Simulation summary

Compound	Space group	Case	Method	Remark	Result	lab value
delafossite CuScO2	R-3m, rhombohedral	temperature: 300, bands: hse06, carriers: holes, doping: 19	phonons at Γ and the response to a field (r²SCAN)	-	static permittivity, as AMSET was given it 12.5; polar phonon's effective energy 67 meV	-
Hg2Pt3O8	R-3m, rhombohedral	-	r²SCAN	-	density 10.63 g/cm³; energy above competing phases -3 meV/atom; cohesive energy 3.70 eV/atom	-
SrPt3As	P4mm	-	isotropic Eliashberg theory in PBEsol	-	superconducting temperature by isotropic Eliashberg theory 6.1 K	-
Tl3(BH4)Br2	P3m1, trigonal	-	G0W0 with spin-orbit coupling	-	calculated band gap 4.0 eV	-
rock-salt SrO	Fm-3m, cubic	-	optB86b-vdW	-	volume 17 Å³ per atom	volume = 14.99 Å³/atom (diffraction)
AgHgAuI4	I-4, tetragonal	-	r²SCAN+rVV10	-	volume 36 Å³ per atom	-
KNa2Cu3As2	R-3m, rhombohedral	-	r²SCAN	-	magnetic moment 0.0 μB per atom	-
rock-salt SrTe	Fm-3m, cubic	-	HSE06, on the structure from r²SCAN+rVV10, of the electrons alone, at long wavelengths	-	birefringence in HSE06 0.000; refractive index in HSE06 2.306	refractive index = 2.41 (at 589 nm)
SrCaPb2S4	P4mm, tetragonal	-	r²SCAN	-	hole mass in the heaviest direction 6.82 mₑ; holes' distance to the next band at their edge 0.17 eV; electrons' least distance to the next band, among the states near their edge 0.07 eV; holes' least distance to the next band, among the states near their edge 0.07 eV; distance from the electrons' edge to the other spin's 0.00 eV; distance from the holes' edge to the other spin's 0.00 eV	-
Y3IrI3	P6_3/mcm, hexagonal	-	r²SCAN+rVV10	-	magnetic moment 0.0 μB per atom	-
BaTiO3	P4mm	-	PBEsol	without LO-TO splitting	highest zone-center phonon 724 cm⁻¹	BaTiO3 (tetragonal perovskite, P4mm): highest zone-centre phonon = 520 cm⁻¹ (powder, 300 K, Raman spectroscopy)
Mg2CdIn	P4/mmm, tetragonal	-	phonons alone in r²SCAN, at 300 K	-	mean free path of electrons at 300 K in r2SCAN 16.4 nm	-
BaCaRh2H6	Fm-3m	-	PBEsol	-	magnetic moment 0.0 μB per atom	-
SnSe	Cmc2_1, orthorhombic	-	HSE06	-	calculated band gap 0.9 eV	SnSe (Pnma): band gap = 0.88 eV (polycrystal, 95% dense, UV-Vis-NIR reflectance)
YNiSb2	P4/nmm	-	r²SCAN	-	density 7.22 g/cm³; energy above competing phases 74 meV/atom; cohesive energy 4.21 eV/atom; states at Fermi level 0.55 per eV per atom	-
Rb2Te5	Cmcm, orthorhombic	-	r²SCAN+rVV10	-	volume 39 Å³ per atom	-